We ran GGA-PBEsol on TaVO5 (P2/m) (on the lattice of TaNbO5) (remark: doubtful: the gap is so narrow that the bands may be crossed or inverted) and found that its calculated minimum vertical band gap is 0.358 eV. When LaTaN2O (Fmmm, orthorhombic) is calculated with HSE06@PBE, the calculated minimum vertical band gap is 1.886 eV. In the lab, LaTaN2O (alloy, Imma) shows a band gap of 2.0 eV (optical measurement). We ran HSE06@PBE on barium metaplumbate (Imma, orthorhombic) (under uniaxial strain of +1% in the [100] direction, other dimensions fixed) and found that its calculated minimum vertical band gap is 0.475 eV. We ran PBE+D3 on ordered In1.5Ga0.5O3 (R3, rhombohedral) (+1.5% equibiaxial strain in (0001)) and found that its calculated minimum vertical band gap is 1.445 eV. We ran LDA on ordered Ge0.125Si0.875 (Amm2, orthorhombic) (+1% equibiaxial strain in (100)) and found that its calculated minimum vertical band gap is 0.497 eV. When ordered W0.25Mo0.75Se2 (Pmm2, orthorhombic) (-1.5% equibiaxial strain in (010)) is calculated with HSE06@PBE, the calculated minimum vertical band gap is 1.494 eV. We ran GLLB-SC on CaMg2Sb2 (P-3m1, trigonal) and found that its calculated minimum vertical band gap is 2.591 eV. We ran GW (G0W0 from PBE) on wurtzite zinc telluride (P6_3mc, hexagonal) and found that its calculated minimum vertical band gap is 1.980 eV. Measurements on ZnTe (P63mc) find a band gap of 2.3 eV (nanostructure, micro-photoluminescence of single nanowires at room temperature). We ran GGA-PBEsol on KAs (P2_12_12_1, orthorhombic) (at 3 GPa) and found that its calculated minimum vertical band gap is 0.841 eV. When magnesium tungstate (Cmcm, orthorhombic) is calculated with GGA-PBEsol, the calculated minimum vertical band gap is 4.652 eV. When MgWO4 (wolframite, P2/c) is measured, the band gap is 4.06 eV (direct, optical absorption). We ran r²SCAN on NaBiPI (R3m, rhombohedral) and found that its calculated minimum vertical band gap is 1.554 eV. When Ge5SiN8 (I-4) (+6.75% shear strain between [100] and [001]) is calculated with GGA-PBE, the calculated minimum vertical band gap is 1.712 eV. We ran GGA-PBEsol on ScInN2 (P-6m2) (+1.2% uniaxial strain along [0001]) and found that its calculated minimum vertical band gap is 0.569 eV. When zinc-blende AlAs (F-43m) is calculated with HSE06@PBE, the calculated minimum vertical band gap is 2.938 eV. In experiments on AlAs (F-43m), the smallest direct gap is 3.01 eV (300 K). When ordered GaP0.75Sb0.25 (Amm2, orthorhombic) is calculated with GGA-PBEsol (remark: doubtful: the gap is so narrow that the bands may be crossed or inverted), the calculated minimum vertical band gap is 0.040 eV. We ran GGA-PBEsol on ordered Hf0.5Zr0.5O2 (P-4m2, tetragonal) (-0.75% equibiaxial strain in (001)) and found that its calculated minimum vertical band gap is 4.411 eV.